Simulation summary

compound & space group & case & theory & remark & result & experimental value \\
\hline
W2TiMoSi4 & Pmm2 & - & HISS & - & density of states within about 0.4 eV of the Fermi energy 0.321 states/eV per atom & - \\
YNbN2 & P63/mmc & V substituting for Nb, 1 in 8 & HSEsol & doubtful: the average over energy may be far from the value at the Fermi level itself, and can even change the other way & density of states within about 0.4 eV of the Fermi energy 0.012 states/eV per atom & - \\
intermetallic Hf₂ZrPd₉ & P4/mmm & - & LDA (VWN) & doubtful: the average over energy may be far from the value at the Fermi level itself, and can even change the other way & density of states within about 0.4 eV of the Fermi energy 0.640 states/eV per atom & - \\
intermetallic Pt₃Al & P4/mbm & - & MS-B86bl & - & density of states within about 0.4 eV of the Fermi energy 0.527 states/eV per atom & - \\
intermetallic MgLaAu₂Zn₂ & C2/m & - & r2SCAN & - & density of states within about 0.4 eV of the Fermi energy 0.552 states/eV per atom; VRH shear modulus G 16.59 GPa; E_Hill 46.72 GPa; Voigt-Reuss-Hill Poisson ratio ν_VRH 0.408; longitudinal wave velocity of the polycrystalline aggregate 3.389 km/s; transverse wave speed cT in a polycrystalline solid 1.335 km/s & - \\
intermetallic Y₂VIr₃ & R3̄m & - & r2SCAN & - & density of states within about 0.4 eV of the Fermi energy 0.557 states/eV per atom & - \\
intermetallic Mg₄Pd₂Sn₅ & P2/m & neutral magnesium monovacancy (next to 4 Pd), 33-atom simulation cell & r2SCAN & - & density of states within about 0.4 eV of the Fermi energy 0.360 states/eV per atom & - \\
intermetallic MgAu₃Cu & C2/c & lead dopant on a magnesium site, substituted fraction x = 1/6 & PBEsol & - & density of states within about 0.4 eV of the Fermi energy 0.285 states/eV per atom & - \\
CuFeSb (copper iron antimonide) & R3m & - & WC & - & density of states within about 0.4 eV of the Fermi energy 0.640 states/eV per atom; near-EF spin polarization -15.02 %; largest local spin magnetic moment μ_spin 2.529 μB & CuFeSb (P4/nmm): ordered moment 1.5 μB (for Fe, neutron powder diffraction) \\
intermetallic YScCu₂Ga₂ & P3̄m1 & - & HISS & - & density of states within about 0.4 eV of the Fermi energy 0.331 states/eV per atom & - \\
intermetallic ScAgZn₂ & Fm3̄m & neutral antisite scandium on the silver sublattice, 32-atom simulation cell & r2SCAN & - & density of states within about 0.4 eV of the Fermi energy 0.402 states/eV per atom & - \\
intermetallic Sr₂Ir₄ZnSn₃ & P4̄m2 & neutral tin monovacancy (4-fold site), 30-atom simulation cell & mTASK & - & density of states within about 0.4 eV of the Fermi energy 0.436 states/eV per atom & - \\
NaCd₇O₈ (sodium cadmium oxide) & Fmmm & short dopant–dopant distance & PBEsol & - & density of states within about 0.4 eV of the Fermi energy 0.532 states/eV per atom; E(pair) − E(isolated defects) 0.096 eV & - \\
Sc6GeTe5 & C2/m & - & PBEsol & - & density of states within about 0.4 eV of the Fermi energy 0.556 states/eV per atom; VRH shear modulus G 37.30 GPa; E_Hill 94.78 GPa; Voigt-Reuss-Hill Poisson ratio ν_VRH 0.271; longitudinal wave velocity of the polycrystalline aggregate 4.566 km/s; transverse wave speed cT in a polycrystalline solid 2.561 km/s & - \\
intermetallic NiAu₂Zn₃ & P4/mmm & - & LDA & - & density of states within about 0.4 eV of the Fermi energy 0.352 states/eV per atom & - \\
LaNiSiN & P4/nmm & neutral antisite silicon on the nickel sublattice, 32-atom simulation cell & PBEsol & - & density of states within about 0.4 eV of the Fermi energy 0.363 states/eV per atom & - \\
intermetallic La₂RuZn₃ & R3̄m & neutral ruthenium monovacancy, 24-atom simulation cell & r2SCAN & - & density of states within about 0.4 eV of the Fermi energy 0.721 states/eV per atom & - \\
WMo₅N₆ (tungsten molybdenum nitride) & R32 & neutral molybdenum monovacancy (site 1 of 3), 48-atom simulation cell & HISS & - & density of states within about 0.4 eV of the Fermi energy 0.401 states/eV per atom & - \\
chromium gallium carbide MAX phase & - & - & MVS & - & density of states within about 0.4 eV of the Fermi energy 0.928 states/eV per atom & - \\
Hf₃Si₂ (hafnium silicide) & P4/mbm & molybdenum dopant on a silicon site, substituted fraction x = 1/12 & HISS & - & density of states within about 0.4 eV of the Fermi energy 0.430 states/eV per atom & - \\
Z-phase TaCrN & P4/nmm & - & PBEsol & - & density of states within about 0.4 eV of the Fermi energy 0.364 states/eV per atom; VRH shear modulus G 188.3 GPa; E_Hill 473.4 GPa; elastic tensor component C11 613.1 GPa; elastic tensor component C12 276.5 GPa; elastic tensor component C13 150.8 GPa & - \\
Ta₂Nb₂V₃C₇ (tantalum niobium vanadium carbide) & R3̄m & silicon dopant on a carbon site (next to 6 V), 14.3% Si-doped & rev-vdW-DF2 & - & density of states within about 0.4 eV of the Fermi energy 0.570 states/eV per atom & - \\
V2MoFe & P4/mmm & Cu substituting for Fe, 1 in 8 & LDA & - & density of states within about 0.4 eV of the Fermi energy 0.907 states/eV per atom & - \\
ordered Sr₀.₂₅Ca₀.₇₅Au₂Al & Imm2 & - & r2SCAN & - & density of states within about 0.4 eV of the Fermi energy 0.385 states/eV per atom; CaAu₂Al–SrAu₂Al mixing energy (P63/mmc endmembers as reference) 9.709 meV atom⁻¹ & - \\
Ge₇Si₄C₃ & R3m & neutral germanium monovacancy (site 2 of 7), 42-atom simulation cell & HSE06 & - & density of states within about 0.4 eV of the Fermi energy 0.097 states/eV per atom & - \\
TaW2Mo5 & I4/mmm & - & HSE06 & - & density of states within about 0.4 eV of the Fermi energy 0.373 states/eV per atom & - \\
CuGaSn₃O₈ (copper gallium tin oxide) & Cm & neutral oxygen monovacancy (site 2 of 6), 26-atom simulation cell & r2SCAN & - & density of states within about 0.4 eV of the Fermi energy 0.066 states/eV per atom & - \\
Mg₆AlO₈ (magnesium aluminum oxide) & Fm3̄m & - & r2SCAN+rVV10 & - & density of states within about 0.4 eV of the Fermi energy 0.555 states/eV per atom & - \\
BaLa₂Se₃ (barium lanthanum selenide) & P3̄m1 & chlorine dopant on a selenium site (next to 3 Ba and 3 La), substituted fraction x = 1/12 & r2SCAN & - & density of states within about 0.4 eV of the Fermi energy 0.506 states/eV per atom & - \\
YFePdSi₂ (yttrium iron palladium silicide) & I4̄m2 & neutral iron self-interstitial, 25-atom simulation cell & HSE06 & - & density of states within about 0.4 eV of the Fermi energy 0.280 states/eV per atom & - \\
CaCr₂B₆ (calcium chromium boride) & Immm & cobalt dopant on a chromium site, substituted fraction x = 1/6 & HSEsol & doubtful: the average over energy may be far from the value at the Fermi level itself, and can even change the other way & density of states within about 0.4 eV of the Fermi energy 0.303 states/eV per atom & - \\
Y₈C₃NS₄ & R3̄m & - & rVV10 & - & density of states within about 0.4 eV of the Fermi energy 0.153 states/eV per atom & - \\